First-principles data

BaSn₅ (space group #191); optB86b-vdW; ΔE_f -0.4 eV/atom
lorándite AsS₂Tl, at the r2SCAN+rVV10 geometry; B3LYP (remark: it relaxed far from the starting structure); calculated VBM–CBM gap 2.7 eV; vs lab value: band gap 2.25 eV (lorandite, single crystal, polarized optical spectroscopy)
CeP₂S₇Tl₂ (space group #14); revPBE (remark: it relaxed far from the starting structure); ΔE_f -0.7 eV/atom
cubic B₆Si; r²SCAN; cell parameter a 4.130 angstrom; vs lab value: a = 4.13 Å (diffraction)
MnP-type PtGe (space group Pnma); SCAN; atomic volume 16 Å³ per atom; vs lab value: volume 16.08 Å³/atom (diffraction)
NaCl-type CHf; r2SCANh; atomic volume 12 Å³ per atom
hcp Zn (space group P63/mmc); optB86b-vdW (remark: without LO-TO splitting); highest-frequency Γ mode without LO–TO splitting 132 cm^-1; vs lab value: highest zone-centre phonon 4.57 THz (hcp, 80 K, Γ3+ mode)
C15 ZrFe2 (space group Fd-3m); revPBE+D3; bulk modulus B 167 GPa; vs lab value: bulk modulus 148.2 GPa (longitudinal and transverse sound velocities)